Calculated properties

When TaRu3Al2 in P4/mmm is calculated with HISS (remark: without LO-TO splitting), the maximum zone-center phonon frequency (no LO-TO splitting) is 404 cm-1.

When KTlS2 in P-6m2 is calculated with SCAN, the calculated Eg is 1.52 eV.

When chalcopyrite silver indium diselenide is calculated with HSE06, the calculated Eg^dir is 0.982 eV. Experiment gives it a band gap of 1.24 eV (chalcopyrite, 300 K).

When HfSi5C6 in R3 (-3% biaxial strain in the (0001) plane) is calculated with r²SCAN, the frequency of the lowest Γ-point optical mode (negative values denote imaginary frequencies) is 139.0 cm-1, the orientationally averaged electronic relative permittivity εr,∞ is 7.879, the isotropically averaged refractive index n(λ → ∞) is 2.807 and the Δn (ne − no) is 0.083.

When Li2O (lithia) in Pnma (uniaxially strained by -0.8% along [100]) is calculated with r²SCAN, the atomic volume is 7.5 Å³ per atom. Measurements on unstrained Li2O (Fm-3m) find a volume of 8.18 Å³/atom (diffraction).

We ran PET-OMat-S (machine-learned potential) on ordered Cd0.4Zn0.6Se0.6Te0.4 in R3m (-1% (11-20) biaxial strain) (remark: without LO-TO splitting) and found that its maximum zone-center phonon frequency (no LO-TO splitting) is 221 cm-1.

We ran HSEsol on Cs2SrMnBr6 in Fm-3m and found that its calculated Eg is 4.74 eV.

When PbSn2ZnS4 in Cm is calculated with PET-MAD-S 1.6 (machine-learned potential), the bulk modulus is 25 GPa.

We ran HSE06 on NaAlSiO4 in I-4 and found that its calculated Eg^dir is 6.720 eV.

We ran r²SCAN+D3(BJ) on ScBrI2 in P21/m and found that its frequency of the lowest Γ-point optical mode (negative values denote imaginary frequencies) is 34.40 cm-1, its orientationally averaged electronic relative permittivity εr,∞ is 4.351 and its isotropically averaged refractive index n(λ → ∞) is 2.086.

When MgV2O6 in C2/m (-1.2% uniaxial strain along [100]) is calculated with MACE-MPA-0 (machine-learned potential) (remark: doubtful: a label or description may not fit the structure that was computed), the atomic volume is 14.1 Å³ per atom. Experiment gives unstrained MgV2O6 (C2/m) a volume of 11.28 Å³/atom (diffraction).

We ran HSE06 on Ga6P3SbAs2 in Cm and found that its Ga2PAs–Ga2PSb mixing energy (Cm endmembers as reference) is 13.32 meV per atom.

We ran r²SCAN+D3(BJ) on beta-cuprous iodide in P-3m1 and found that its atomic volume is 26.2 Å³ per atom. In experiments on CuI (F-43m), the volume is 29.08 Å³/atom (diffraction).

We ran r²SCAN on Y2HfTi3Ir4 in C222 and found that its mean separation ⟨d⟩ between hafnium and its 4 closest neighbors is 2.614 Å.

We ran r²SCAN+D3(BJ) on Sr2SnO4 (strontium orthostannate) in Cmce (-3% (100) biaxial strain) and found that its atomic volume is 14.2 Å³ per atom.

When Sc2RuCu2 in I4/mmm is calculated with r²SCAN (remark: doubtful; without LO-TO splitting), the maximum zone-center phonon frequency (no LO-TO splitting) is 296 cm-1.